Calculated properties

## tetragonal In5CuYb [P4/mmm, #123]
r²SCAN results
mean atomic volume: 23.1 Å3/atom

## monoclinic HgLi2SiS3Se [Cc, #9]
SCAN0 results
theoretical VBM–CBM gap: 3.37 eV

## trigonal Pb3Cl2Br4 [P-3m1, #164]
rVV10 results
ΔEf: -1.24 eV atom⁻¹

## trigonal CdHgMg2Se4 [P3, #143]
PBEsol+D3(BJ) results
remark: doubtful: it includes the strain energy of another functional's geometry
energy per atom referenced to the P3m1 atomic arrangement: 0.246 meV per atom

## monoclinic MnAgNaTe2 [Cm, #8], pressurized to 1 GPa
HSE results
magnetic moment per atom: 0.00 μB per atom

## tetragonal Ni12PdFe3 [P4/mmm, #123]
EAM (force field) results
mean atomic volume: 11.3 Å3/atom

## cubic Pt3V [Pm-3m, #221], +3% (001) biaxial strain
PBEsol+SOC results
theoretical VBM–CBM gap: 0.00 eV

## trigonal W2ZrS8 [P-3m1, #164]
rev-vdW-DF2 results
ΔEf: -0.60 eV atom⁻¹

## orthorhombic Ga6AsP5 [C222, #21], +0.8% uniaxial deformation along [010]
r²SCAN results
cell length a: 5.472 Å
unit-cell parameter b: 16.58 Å
lattice parameter c: 5.473 Å
calculated density: 4.336 g/cm^3
mean nearest-neighbor separation: 2.370 Å
minimum distance from Ga to its nearest neighbors: 2.363 Å

## Au3BrI2 [Imm2]
GGA-PBEsol results
mean atomic volume: 31.4 Å3/atom

## orthorhombic SnCoCuS4 [Imma, #74]
PET-OMat-S (machine-learned potential) results
mean atomic volume: 18.1 Å3/atom

## hexagonal ScCsTe2 [P63/mmc, #194]
LDA (VWN) results
theoretical VBM–CBM gap: 0.68 eV

## V2SnO6 [P-31m], spins alternating (0001) planes
LDA results
remark: doubtful: it includes the strain energy of another functional's geometry
energy relative to the ferromagnetically initialized configuration: 3.87 meV per V atom

## CdI2-type nickel dioxide, -1.6% uniaxial deformation along [1-100]
r²SCAN+rVV10 results
strain energy Es: 2.857 meV per atom
stress along the uniaxial loading direction (positive for tension): -5.712 GPa

## tetragonal Ru3V5 [P4/mmm, #123], +2.25% (001) biaxial strain
r²SCAN results
relative change in the (001) interplanar spacing: -1.654 %

## trigonal NbTaZnCa3O9 [P3m1, #156]
DD-PBE0 results
theoretical VBM–CBM gap: 5.15 eV

## In3Ga5Sb5As3 [Pmm2], +0.5% biaxial strain in the (100) plane
vdW-DF2 results
mean atomic volume: 33.1 Å3/atom

## diamond-cubic germanium [Fd-3m, #227]
PET-OMat-S (machine-learned potential) results
calculated Vickers hardness (empirical relation): 6.301 GPa
polycrystalline P-wave velocity: 4.703 km/s
speed of sound (shear waves, polycrystal): 2.881 km/s
Debye temperature ΘD from the average sound velocity: 328.3 K
lab value: Vickers hardness 7.5 GPa (single crystal, 300 K), longitudinal speed of sound 5.41 km/s, transverse speed of sound 3.1 km/s (293 K), Debye temperature 360 K (diamond, mean value)

## trigonal Mg2TlCsSb2 [P-3m1, #164]
GGA-PBEsol results
mean atomic volume: 32.6 Å3/atom

## rhombohedral Al2In3N4Sb [R3m, #160]
r²SCAN results
D(E) averaged from about 0.2 eV below to about 0.2 eV above EF: 0.093 states/eV per atom

## trigonal Zn2BaAs2 [P-3m1, #164]
revTPSS results
mean atomic volume: 23.7 Å3/atom
lab value: Zn2BaAs2 (Pnma): volume 23.19 Å³/atom (diffraction)

## tetragonal Sn5SSe3Te [I4mm, #107]
HSE results
cell length a: 4.277 Å
lattice parameter c: 30.68 Å
calculated density: 5.859 g/cm^3
mean nearest-neighbor separation: 2.825 Å
minimum distance from Te to its nearest neighbors: 3.043 Å
maximum first-shell bond length around tellurium: 3.332 Å

## orthorhombic Al4CaBaSe4Te4 [C222, #21]
PET-OMAD-S (machine-learned potential) results
mean atomic volume: 29.6 Å3/atom

## monoclinic AgYSSe [P21, #4], pressurized to 8 GPa
optB88-vdW results
hole eff. mass (directional harmonic avg.): 0.472 m_e

## monoclinic C10H8Br2Fe [P21, #4], pressurized to 4 GPa
PET-OMat-S+D3(BJ) (machine-learned potential) results
remark: without LO-TO splitting
maximum zone-center phonon frequency (no LO-TO splitting): 3232 cm^-1
lab value: C10H8Br2Fe (P21) at ambient pressure: highest zone-centre phonon 3110 cm⁻¹ (powder, 295 K, FTIR in KBr pellet)

## monoclinic Co4KRbTe4 [C2/m, #12], nonmagnetic calculation
GGA-PBEsol results
D(E) averaged from about 0.2 eV below to about 0.2 eV above EF: 1.045 states/eV per atom
energy relative to the ferromagnetically initialized state: 9.31 meV per Co atom

## 3R-silver aluminate, -0.75% uniaxial deformation along [11-20]
r²SCAN results
onset of the high-absorption region (α ≥ 10/μm): 3.379 eV
reflectance (589 nm): 17.71 %
real refractive index (589 nm): 2.453
k (589 nm): 0.000
real refractive index (193 nm): 0.925
k (193 nm): 1.143

## tetragonal CdLiPS4 [I-4, #82]
r²SCAN results
mean atomic volume: 23.5 Å3/atom

## tetragonal Ga2Sc3N5 [I-4m2, #119]
SevenNet-l3i5 (machine-learned potential) results
ΔEf: -1.15 eV atom⁻¹

## ZrRuCuAl [F-43m]
r²SCAN+SOC results
D(E) averaged from about 0.2 eV below to about 0.2 eV above EF: 0.552 states/eV per atom

## tetragonal ZnAu2LaSb [P4/nmm, #129]
r²SCAN results
ΔEf: -0.66 eV atom⁻¹

## rhombohedral Ni6SiGe [R-3m, #166], +0.5% uniaxial deformation along [0001]
r²SCAN results
mean transverse strain ε_trans: -0.125 %